crystal	symmetry	functional	modulus of rigidity (G) [GPa]	elastic modulus (E) [GPa]	observed
GaZn2Rh	Cmme	r²SCAN+rVV10	59	157	-
Pa3TlO8	R-3m	r²SCAN+rVV10	42	110	-
Li12SiH16	I-43m	r2SCAN	21	49	-
Ni3Zr4Ge	Pm	PBEsol	43	118	-
TlSe-type thallium indium selenide	-	r2SCAN	14	36	-
Zn4RbSbTe3O16	P2/m	PBEsol	33	88	-
CsK6Lu7Hf5O24	P-1	r2SCAN	29	75	-
gadolinium orthoniobate (GdNbO4)	I4_1/amd	r2SCAN	44	118	-
Al2InBeAsSe3S	P1	r2SCAN	29	73	-
VTa2C3	P-3m1	r2SCAN	222	533	-
dicalcium diarsenate (Ca2As2O7)	P4_12_12	r2SCAN	43	111	-
AgSbSiO5	Pnna	r2SCAN	52	132	-
lead sulphide (PbS)	P2_1/c	r²SCAN+rVV10	13	34	PbS (Fm-3m): shear modulus = 27.9 GPa (isotropic average of measured elastic constants), Young's modulus = 68.95 GPa (polycrystal, resonant ultrasound spectroscopy)
ScRbF4	Cmcm	r2SCAN	19	49	-
Sr3Ir8Ge7Si	Amm2	r2SCAN	58	148	-
rock-salt CdS	Fm-3m	r²SCAN+rVV10	40	105	CdS (hexagonal, P63mc): shear modulus = 15 GPa (293 K, polycrystal average from single-crystal data), Young's modulus = 42 GPa (293 K, polycrystal average from single-crystal data)
2H-tungsten disulphide	P6_3/mmc	r²SCAN+D4	41	100	WS2 (P63/mmc): Young's modulus = 302.4 GPa (monolayer)
Ni2PtAl3	P-3m1	r2SCAN	62	167	-
GaPt3Ge5	Pmn2_1	r2SCAN	50	131	-
Al2CsSbTe2	P-4m2	r²SCAN+rVV10	20	50	-
Sc6Ge7Br	Cmcm	r²SCAN+rVV10	52	126	-
SnCoHf	F-43m	r2SCAN	58	151	-
C14 Be2Mo	P6_3/mmc	r2SCAN	163	387	-
Hf9RbN10	P-3m1	r2SCAN	133	332	-
B2AsP	P-4m2	r²SCAN+rVV10	154	349	-
MnMgCaO4	Pmc2_1	r²SCAN+U	106	263	-
half-Heusler NiMgSb	F-43m	r2SCAN	49	126	-
Pd3Ca	Pm-3m	r2SCAN	36	96	-
TcBiO5	P-1	r²SCAN+rVV10	11	27	-
Ta3Hf3C5	Cm	r2SCAN	164	400	-
ordered Hf0.25Zr0.75O2	P-42m	r2SCAN	66	178	-
Zr2O2SeS	P2_1	r²SCAN+rVV10	57	150	-